Simulation summary

## Ge1 Mn1 O4 (I4$_1$md)
r²SCAN+U results
crystal density: 5.70 g/cm³
formation energy ΔE$_{cp}$ relative to the most competing phases: 1 meV atom⁻¹

## L10-ordered MnGa, (110) facet
r²SCAN+rVV10 results
electron work function: 4.52 eV

## S8 Ta3 W1 (Imm2)
r²SCAN+rVV10 results
heat of formation: -1.13 eV atom⁻¹

## Cd2 Eu1 I6 (R$\bar{3}$m)
r²SCAN+rVV10 results
heat of formation: -1.06 eV atom⁻¹

## Bi1 O7 Sr4 (P2$_1$)
r²SCAN with the gap of HSE06, with independent particles results
imaginary part of the film's refractive index at 248 nm: 0.47
film RI at 248 nm: 2.12

## Hg1 S3 Zn2 (Cc), temperature: 300, mass of: Hg, mass: 112.4
Boltzmann equation in r²SCAN, with Hg's mass set to 112.4 results
Tr(κ$_{ph}$)/3 at room temperature from the phonon Boltzmann equation at the r2SCAN level, with one atomic species assigned a different mass: 2.92 W/mK
maximum directional κ$_L$ at room temperature from the r2SCAN phonon Boltzmann transport equation with one element's mass modified: 3.25 W/mK
smallest principal component of the lattice thermal conductivity tensor at room temperature from the Boltzmann transport equation with r²SCAN and a modified mass for one element: 2.63 W/mK
r2SCAN-BTE phonon thermal conductivity anisotropy factor (highest/lowest direction) at room temperature after changing the atomic mass of one element: 1.23
κ$_{lat}$ (avg., isotopically pure, 300 K, r2SCAN-BTE, mass of one element modified): 2.95 W/mK
mean relative phonon linewidth at room temperature (BTE, r2SCAN, one element's mass changed): 2.29 %

## LuBiO3 (R3c), (11-23) surface
r²SCAN+rVV10 results
surface energy: 1.20 J m-2

## defect chalcopyrite CdGa$_2$S$_4$
a learned potential, harmonic, on a structure that the potential relaxed and DFT didn't results
lowest zone-center optical phonon frequency (MLIP, imaginary shown as negative): 86 cm^-1
maximum phonon frequency at Γ from a machine-learned interatomic potential (no NAC): 377 cm^-1
lowest cell-doubling zone-boundary phonon frequency (MLIP, imaginary modes shown as negative): 46 cm^-1
frequency of the most unstable phonon mode with a machine-learned interatomic potential (negative, or 0 if all modes are stable): 0 cm^-1
MLIP maximum phonon frequency: 407 cm^-1
first moment of the normalised phonon DOS from a machine-learned potential: 223 cm^-1
observed: highest zone-centre phonon 363 cm⁻¹ (single crystal, room-temperature Raman)